DFT results

Crystal; Space group; System; Functional; Remark; Result; lab value
SnGe5; P63mc; B substituting for Ge (site 3 of 5), 1 in 40; DFT (r2SCAN); -; "lattice constant a 4.066 Å; lattice constant c 20.32 Å; mean distance from the doped site to its 4 nearest neighbours 2.203 Å; change in volume per atom -2.556 %"; -
AlSc₂Ca₂Se₆; C2/m, no. 12; -; SG4; -; energy of formation -1.56 eV per atom; -
BaAg4Sb2; P42/mnm; (100) surface, 8.5 Å film; vdW-DF3-opt2; -; work function 4.29 eV; -
ordered AlAs₀.₂Sb₀.₈; Imm2, no. 44; neutral antimony vacancy (site 1 of 2), 50-atom supercell, elemental reference states; hybrid DFT (HSE06); doubtful: it includes the strain energy of another functional's geometry; defect formation energy 3.93 eV; -
WRh2Cu; I4/mmm; (100) surface, 5.8 Å film; DFT (r2SCAN); -; work function 4.86 eV; -
Cu₅ZrSc₄; P4/mmm, no. 123; -; r2SCAN+D3(BJ); -; density of states within about 0.4 eV of the Fermi level 0.814 states/eV per atom; -
K2N2F; C2/m; (010) surface, 5.7 Å film; hybrid DFT (HSE06); doubtful: it includes the strain energy of another functional's geometry; surface energy 0.24 J/m²; -
PtSeTe; C2/m, no. 12; (010) slab, film 8.0 angstroms in thickness; hybrid DFT (HSE06); doubtful: it includes the strain energy of another functional's geometry; surface energy 0.88 J/m²; -
Al₅Co₃Ru₂; P4/mmm, no. 123; -; PET-OMat-S (machine-learned potential); -; energy of formation -0.61 eV per atom; -
ferrous fluoride (FeF₂); C2/m, no. 12; -; DFT-LDA; not the ground state; volume 11.1 Å³ per atom; FeF2 (P42/mnm): volume 12.16 Å³/atom (diffraction)
ZnPdBaSb₂; P4/nmm, no. 129; (110) slab, film 4.8 angstroms in thickness; DFT (PBEsol); -; work function 3.54 eV; -
ordered In₀.₅Ga₀.₅P; Cm, no. 8; (010) slab, film 8.0 angstroms in thickness; hybrid DFT (HSE06); -; electron affinity 3.78 eV; -
Li2Ti2Pt2AlGa; P4mm; -; PET-OMAD-S (machine-learned potential); -; volume 14.7 Å³ per atom; -
BaO; P63/mmc; (10-10) surface, 7.8 Å film; vdW-DF2; -; ionization potential 3.29 eV; BaO (Fm-3m): ionisation energy 5 eV (photoemission threshold)
Sn₂InZr; P4/mmm, no. 123; -; DFT (PBEsol); -; lowest optical phonon at the zone centre (negative if imaginary) 96.14 cm⁻¹; -
TaSc₂B₂; C2/c, no. 15; -; hybrid DFT (HSE06); -; density of states within about 0.4 eV of the Fermi level 0.508 states/eV per atom; -
ordered Sc₀.₅Ga₀.₂₅Al₀.₂₅N; I4̄, no. 82; germanium on the aluminum site, sublattice concentration 1/4; DFT (r2SCAN); -; "lattice constant a 4.707 Å; lattice constant c 9.116 Å; mean distance from the doped site to its 4 nearest neighbours 1.883 Å; change in volume per atom 0.314 %"; -
ThLi₂Rb₂O₄; C2/m, no. 12; -; hybrid DFT (HSE06); -; "calculated widest gap near the Fermi level 5.118 eV; calculated gap between filled and empty levels 5.118 eV"; -
Sr₂H₂BrI; P4mm, no. 99; selenium on the iodine site, sublattice concentration 1/8; MGGAC; doubtful: differences from other cells or methods may come from unequal k-meshes, smearings or other settings; largest spin moment on one atom 0.465 μB; -
MnPt5; C2/m; -; DFT (r2SCAN); -; "density of states within about 0.4 eV of the Fermi level 0.969 states/eV per atom; largest spin moment on one atom 4.171 μB"; -
Ga₂CuAsTe₂; -; slab model of the (100) surface, approximately 10 Å thick, indexed in the ordered unit cell, with P on the outermost As sites; DFT (r2SCAN); -; electron affinity 4.04 eV; -
RhIr₂Cr; I4/mmm, no. 139; neutral chromium vacancy, supercell of 32 atoms; DFT (r2SCAN); -; "density of states within about 0.4 eV of the Fermi level 0.999 states/eV per atom; spin polarisation near the Fermi level 11.36 %; net spin moment of the cell 12.87 μB; largest spin moment on one atom 2.500 μB"; -
ZnPtSr; P6̄2m, no. 189; -; DFT (PBEsol); -; energy of formation -0.61 eV per atom; -
Ag3GaTe4; I-42m; -; HSE12; -; density of states within about 0.4 eV of the Fermi level 0.508 states/eV per atom; -